Simulation summary

At the rev-vdW-DF2 level, SnMo2S4Te2 (space group P3m1) shows a cell volume per atom of 22.3 Å³/atom.
According to r²SCAN, GaAl (space group R-3m) (-1.5% biaxial strain in the (0001) plane) (remark: doubtful: the k-mesh, or the interpolation on it, may be too coarse) has a cell volume per atom of 16.2 Å³/atom.
At the GGA-PBEsol level, Mg2Ba2Sb3 (space group C2/m) (-0.5% uniaxial strain along [001]) shows a cell volume per atom of 33.2 Å³/atom.
According to r²SCAN+D3(BJ), AlSeCl7 (space group P1) has a cell volume per atom of 26.5 Å³/atom. Measurements on it find a volume of 28.02 Å³/atom (diffraction).
According to MACE-MPA-0 (machine-learned potential), Ca2Pd2Ag (space group C2/c) has a cell volume per atom of 22.6 Å³/atom.
At the mBEEF level, Ni2GeO4 (space group Fd-3m) (at 7.5 GPa) shows a cell volume per atom of 9.7 Å³/atom.
According to PET-OMat-S (machine-learned potential), SnGe2C3Si2 (space group P1) (+1.2% biaxial strain in the (001) plane) has a cell volume per atom of 14.8 Å³/atom.
At the r²SCAN level, PbCsIBr2 (space group Cmc21) shows a cell volume per atom of 41.8 Å³/atom.
At the LDA+U level, NiSrCl6 (space group R-3) shows a cell volume per atom of 21.6 Å³/atom.
At the r²SCAN level, Al5Cu3Pt2 (space group P4/mmm) shows a cell volume per atom of 13.6 Å³/atom.
According to GGA-PBEsol, Zn2HgCdS4 (space group I-42m) (+2% uniaxial strain along [001]) has a cell volume per atom of 22.0 Å³/atom.
According to GGA-PBEsol, Ag2ScO4 (space group I41/a) (+1.5% uniaxial strain along [001]) has a cell volume per atom of 11.4 Å³/atom.
According to rev-vdW-DF2, Cs2NaNF6 (space group Fm-3m) (at 6 GPa) has a cell volume per atom of 14.3 Å³/atom.
According to SevenNet-l3i5 (machine-learned potential), NbZrC (space group P-3m1) has a cell volume per atom of 16.1 Å³/atom.
According to rVV10, Hf3Se2Te4 (space group P-3m1) has a cell volume per atom of 29.4 Å³/atom.
According to MACE-MPA-0 (machine-learned potential), AsTe (space group Fm-3m) has a cell volume per atom of 25.9 Å³/atom.